[vdW-DF2] KAg2SbS4 in I-42m, tetragonal: volume per atom = 28.2 A^3/atom; vs lab value: volume = 25.01 Å³/atom (diffraction)
[SCAN] PrRu4P12 in Im-3: volume per atom = 15.3 A^3/atom
[LDA] zinc-blende AlAs in F-43m: volume per atom = 22.3 A^3/atom; vs lab value: volume = 22.67 Å³/atom (diffraction)
[vdW-DF3-opt2] Ca3WO6 (tricalcium tungstate) in P21/c, monoclinic: volume per atom = 12.8 A^3/atom; vs lab value: volume = 12.91 Å³/atom (diffraction)
[B3LYP] orpiment (As2S3) in P21/c (remark: it relaxed far from the starting structure): volume per atom = 36.1 A^3/atom; vs lab value: volume = 23.38 Å³/atom (diffraction)
[r²SCAN+D4] InSb2S4Cl in C2/m, monoclinic: volume per atom = 24.5 A^3/atom; vs lab value: volume = 24.32 Å³/atom (293 K, diffraction)
[vdW-DF2] α-phosphorus sesquisulfide: volume per atom = 27.8 A^3/atom; vs lab value: volume = 24.29 Å³/atom (diffraction)
[PBE] Ag2WO4 (silver tungsten oxide) in Pnn2, orthorhombic: volume per atom = 14.4 A^3/atom
[rVV10] FeAl2O4 (iron(II) aluminate) in Fd-3m, cubic: volume per atom = 10.0 A^3/atom; vs lab value: volume = 9.69 Å³/atom (diffraction)
[PBEsol] NaYbP2S6 in P-1, triclinic: volume per atom = 21.7 A^3/atom
[vdW-DF2] CaTa4O11 in P6322: volume per atom = 13.7 A^3/atom; vs lab value: volume = 12.81 Å³/atom (diffraction)
[MS2] Ca4LaO(BO3)3 (LaCOB) in Cm, monoclinic: volume per atom = 12.9 A^3/atom; vs lab value: volume = 13.01 Å³/atom (diffraction)
[r2SCAN] stibiocolumbite (NbSbO4): volume per atom = 13.6 A^3/atom; vs lab value: volume = 13.47 Å³/atom (diffraction)
[r2SCAN] PtTe in R-3m, rhombohedral: volume per atom = 23.6 A^3/atom; vs lab value: volume = 22.65 Å³/atom (diffraction)
[BLYP] Sc2Al in P63/mmc, hexagonal: volume per atom = 21.8 A^3/atom
[rev-vdW-DF2] Cs3Cu2I5 in Pnma: volume per atom = 41.6 A^3/atom; vs lab value: volume = 42.61 Å³/atom (diffraction)
[revPBE+D3] hexagonal vanadium disilicide: volume per atom = 11.9 A^3/atom; vs lab value: volume = 12.82 Å³/atom (diffraction)
[vdW-DF2] Ba4B11O20F in Cmc21, orthorhombic: volume per atom = 12.8 A^3/atom; vs lab value: volume = 12.04 Å³/atom (296 K, diffraction)
[RPBE] Heusler Co2FeGe in Fm-3m, cubic: volume per atom = 12.2 A^3/atom
[PBEsol] In2Te3 (diindium tritelluride) in Imm2, orthorhombic: volume per atom = 35.0 A^3/atom; vs lab value: In2Te3 (F-43m): volume = 35.18 Å³/atom (diffraction)
[PBE+D3] K3B6O10Cl (KBOC) in R3m, rhombohedral: volume per atom = 13.1 A^3/atom; vs lab value: volume = 12.99 Å³/atom (296 K, diffraction)
[PBE] HfAu2 in I4/mmm, tetragonal: volume per atom = 18.8 A^3/atom
[MS2] Fe2SiO4 (ferrous orthosilicate) in Pnma, orthorhombic: volume per atom = 9.4 A^3/atom; vs lab value: volume = 10.96 Å³/atom (296 K, diffraction)
[PBE] CoSb2O6 (cobalt antimonate) in P42/mnm, tetragonal: volume per atom = 11.7 A^3/atom; vs lab value: volume = 11.14 Å³/atom (diffraction)
[HSE06] Bi2CdS4 in C2/m, monoclinic: volume per atom = 25.5 A^3/atom
[PBEsol] inverse spinel NiFe2O4 in Imma: volume per atom = 9.9 A^3/atom
[PBE] Pd2TiIn in Fm-3m: volume per atom = 16.8 A^3/atom
[PET-MAD (a learned potential that was trained on r²SCAN), at its own relaxed structure and not DFT's] L12 YPd3: volume per atom = 17.2 A^3/atom; vs lab value: volume = 16.74 Å³/atom (diffraction)
[vdW-DF-cx] CsSmCdSe3 in Cmcm, orthorhombic: volume per atom = 31.3 A^3/atom; vs lab value: volume = 31.66 Å³/atom (153 K, diffraction)
[LDA] grossular (Ca3Al2Si3O12): volume per atom = 10.0 A^3/atom; vs lab value: volume = 10.39 Å³/atom (298 K, diffraction)
[PBEsol] rock-salt chromium mononitride in Fm-3m, cubic: volume per atom = 8.4 A^3/atom; vs lab value: volume = 8.92 Å³/atom (diffraction)
[PBEsol, at 300 K with vibrations, on the crystal relaxed again in that] sinoite (disilicon dinitride oxide): volume per atom = 12.1 A^3/atom; vs lab value: volume = 11.76 Å³/atom (diffraction)